Cu3NbSe3S (#160) (+2% biaxial strain in the (11-20) plane) was studied in GLLB-SC, where its calculated lowest direct band-gap energy E_dir equals 2.844 eV.
Within PET-OMAD-S (machine-learned potential), CdHgTe2 (P3m1) (+1% uniaxial strain along [11-20], other dimensions held) is found to have an E_strain of 0.594 meV per atom and an axial stress under uniaxial loading (tensile positive) of 0.551 GPa.
CuFeSeTe (#25) (+1.6% biaxial strain in the (001) plane) was studied in DFT (LDA), where its net spin moment equals 0.0 μB/atom.
In2B3As5 (#44) was studied in PET-OMAD-S (machine-learned potential), where its Debye temperature (elastic) equals 371.8 K.
Within DFT-PBE, wurtzite CdSe is found to have a cell volume per atom of 30 Å^3/atom. In the lab, it shows a volume of 28.05 Å³/atom (diffraction).
TaNbW2C4 (#10) was studied in DFT-r2SCAN, where its cell volume per atom equals 11 Å^3/atom.
Within DFT (LDA), CdZnSSe (#156) (at 2 GPa) is found to have a cell volume per atom of 22 Å^3/atom.
Co2AgPd (#187) (-1.6% uniaxial strain along [1-100]) was studied in EAM (force field), where its cell volume per atom equals 14 Å^3/atom.